Calculated properties

Within r2SCAN+U, FeMo₂O₇ [P-1, triclinic] is found to have a calculated electronic band gap of 1.4 eV.
Within r2SCAN+U+rVV10, Cs₂PbCrCl₆ [P4/mnc, tetragonal] is found to have a calculated electronic band gap of 0.8 eV.
Within HSE06 hybrid DFT, orthorhombic ZnTa₂O₆ is found to have a bulk modulus K at the HSE06 level of 178 GPa, a shear modulus calculated with the HSE06 hybrid functional of 71 GPa and an E (HSE06) of 189 GPa.
Experiment gives ZrBr2 (phase not stated) a formation enthalpy of -96.7 kcal/mol, or -1.4 eV/atom (298 K). ZrBr2 [P63/mmc] was studied in r2SCAN+rVV10, where its ΔEf equals -1.5 eV atom⁻¹.
FrRbHfF6 [P63mc] was studied in DD-r2SCANH with spin-orbit coupling, where its bandgap difference (lowest direct − fundamental, DD-r2SCANH) equals 0.00 eV.
Within r2SCAN+rVV10, Cs₂BaCl₄ [I-42d, tetragonal] is found to have a rigidity modulus of 10 GPa and a Young's modulus of 27 GPa.
Er₃Ni₂Ga₂Si₂ [Amm2, orthorhombic] was studied in r2SCAN meta-GGA, where its ΔEf equals -0.8 eV atom⁻¹.
Within r2SCAN meta-GGA, K₂CdGeO₄ [I-4, tetragonal] is found to have a net spin moment of 0.0 Bohr magnetons per atom.
Li₇Ag₅Se₆ [C2, monoclinic] was studied in r2SCAN meta-GGA, where its ΔEf equals -0.9 eV atom⁻¹.
In experiments on BiMnO3 (C2/c), the net moment is 0.78 μB/atom (at 5 K). BiMnO₃ [Pnma, orthorhombic] was studied in HSE06 hybrid DFT, where its net spin moment equals 0.0 Bohr magnetons per atom.
SrPtO₃ [R-3, rhombohedral] was studied in r2SCAN meta-GGA, where its crystal density equals 7.80 g/cm^3, its decomposition energy (negative if stable) equals 103 meV/atom and its atomization energy per atom equals 4.82 eV atom⁻¹.
Li₃MnH₆ [P2₁/c, monoclinic] was studied in r2SCAN meta-GGA, where its crystal density equals 1.76 g/cm^3 and its atomization energy per atom equals 2.46 eV atom⁻¹.
Within r2SCAN+U, Na₄Fe₃O₈ [R-3m, rhombohedral] is found to have a ΔEf of -1.5 eV atom⁻¹.
Within DFT (PBE), V2CoB6 [R-3m] is found to have a cell volume per atom of 8 A^3/atom.
Cs₂RbCdI₅ [I4/mcm, tetragonal] was studied in HSE06 hybrid DFT, where its calculated minimum direct band gap equals 3.92 eV.
BaCuAs [P-6m2, hexagonal] was studied in r2SCAN meta-GGA, where its crystal density equals 6.08 g/cm^3, its decomposition energy (negative if stable) equals -37 meV/atom, its atomization energy per atom equals 3.84 eV atom⁻¹ and its DOS at EF equals 0.056 per eV per atom.
TiTaO4 [Cmmm] was studied in r2SCAN+U, where its crystal density equals 7.07 g/cm^3.
When LiF (NaCl structure, Fm-3m) is measured, the bulk modulus is 67.1 GPa (298 K, adiabatic). LiF [Immm] was studied in r2SCAN+rVV10, where its bulk modulus B equals 31 GPa.
RbCuZnS2 [I-4m2] was studied in HSE06 hybrid DFT, where its calculated minimum direct band gap equals 2.57 eV.
YBe₂Si₂ [P4/nmm, tetragonal] was studied in r2SCAN meta-GGA, where its ΔEf equals -0.3 eV atom⁻¹.
Al₃RhO₆ [P-1, triclinic] (non-spin-polarized) was studied in r2SCAN+rVV10, where its cell volume per atom equals 9 A^3/atom.
KMnO₄ [P-4, tetragonal] was studied in DFT (PBE), where its calculated electronic band gap equals 2.0 eV.
CrTiTaO₆ [Cm, monoclinic] was studied in r2SCAN meta-GGA, where its crystal density equals 6.47 g/cm^3, its decomposition energy (negative if stable) equals 4 meV/atom and its atomization energy per atom equals 6.68 eV atom⁻¹.
Li₂MgTi₃O₈ [R-3m, rhombohedral] was studied in r2SCAN+U, where its ΔEf equals -3.1 eV atom⁻¹.